Formula; Space group; Case; Functional; Calculated least direct gap [eV]; experimental value
Tl4PbTe3; I4/mcm; -; HSE06; 0.40; band gap 0.19 eV (tetragonal, single crystal, ellipsometry / UV-vis diffuse reflectance)
antifluorite disodium sulfide; Fm-3m; -; B3LYP; 3.87; -
lithium perchlorate (LiClO4); Pnma; -; LAK; 7.11; -
YAlO3; Pnma; -; vdW-DF2; 5.63; -
Ba2B10O17; P-1; based on the r2SCAN crystal structure; r2SCANh; 7.45; -
monoclinic cupric fluoride; -; -; rev-vdW-DF2; 0.76; -
Li2CdGeS4; Pmn21; -; HSEsol; 3.45; band gap 3.1 eV
K4Nb2S11; Pca21; -; B3LYP; 2.74; -
disodium peroxide (Na2O2); P-62m; -; r2SCANh; 4.04; -
chromium(III) oxide chloride (CrOCl); Pmmn; -; HSE06; 3.58; band gap 2.8 eV (bulk)
body-centered cubic silver(I) phosphate; -; -; AM05; 0.28; -
Ba6BiB3S12; P21/c; geometry from r2SCAN plus rVV10 nonlocal correlation; G0W0 from r2SCAN; 4.01; -
defect chalcopyrite HgGa2S4; I-4; on the r2SCAN structure; G0W0 from r2SCAN; 3.03; smallest direct gap 2.84 eV (thiogallate, 300 K, optical)
layered LiVO2; R-3m; -; HSE06; 3.04; -
Ba2EuSbO6; Fm-3m; -; HSE06; 3.73; -
Li2In2GeS6; Cc; based on the r2SCAN crystal structure; G0W0 from r2SCAN; 3.77; band gap 3.45 eV (powder)
pyrochlore ytterbium dititanate; -; -; HSEsol; 4.17; -
Sr3Cu2Sc2O5S2; I4/mmm; -; PBE+D3; 1.92; band gap 3.11 eV (powder, diffuse reflectance)
HgIn2Te4; I-42m; -; r2SCAN; 0.84; band gap 0.9 eV (defect stannite, single crystal, 300 K, direct, E perpendicular to c, electroreflectance)
antifluorite dimagnesium germanide; Fm-3m; based on the r2SCAN crystal structure; HSE06 with spin-orbit coupling; 1.68; smallest direct gap 1.64 eV (antifluorite, E0 transition at k = 0, tentative assignment, electroreflectance)
K2CuNbS4; Fddd; on the r2SCAN+rVV10 structure; HLE17; 2.37; -
chalcopyrite copper indium ditelluride; -; -; PBE0; 1.63; band gap 1.06 eV
TlSe-type thallium indium selenide; -; geometry from r2SCAN plus rVV10 nonlocal correlation; an optimally tuned hybrid with spin-orbit coupling; 1.06; smallest direct gap 1.36 eV (TlSe type, single crystal, forbidden direct transition, extrapolated to zero pressure, optical absorption)
Cs3Cu2I5; Pnma; -; HSEsol; 3.76; optical gap 4.25 eV (as the lowest-energy peak, at 10 K, by photoluminescence excitation spectroscopy, on a single crystal)